Calculated properties

Li6Ca3Mg2O8 (#160)
functional: r2SCAN
volume per atom: 10.1 A^3/atom

Be7Se2I10 (#21)
functional: r2SCAN
volume per atom: 28.3 A^3/atom

EuIrAl4Si2 (#123)
functional: r2SCAN
volume per atom: 18.1 A^3/atom
experimental value: volume = 18.18 Å³/atom (295 K, diffraction)

NaLiSnS2 (#129)
functional: HSEsol
volume per atom: 20.2 A^3/atom

Cs2Cu3S4 (Fmmm)
functional: r2SCAN
volume per atom: 26.2 A^3/atom

Na2CaPbO4 (#12)
functional: r2SCAN
volume per atom: 13.4 A^3/atom

LaBC3 (#55)
functional: PBE
volume per atom: 11.3 A^3/atom

ScOs2O6 (P42/mnm)
functional: r2SCAN
volume per atom: 11.2 A^3/atom

(C4N2Cl4)(Cl2) (C2/m)
functional: r2SCAN+D4
volume per atom: 21.9 A^3/atom

perovskite potassium cobalt fluoride (#221)
functional: r2SCAN
volume per atom: 13.3 A^3/atom
experimental value: volume = 13.49 Å³/atom (diffraction)

BiScSe3 (#10)
functional: r2SCAN+rVV10
volume per atom: 26.6 A^3/atom

CsCd2Se3 (C2)
functional: r2SCAN+rVV10
volume per atom: 32.8 A^3/atom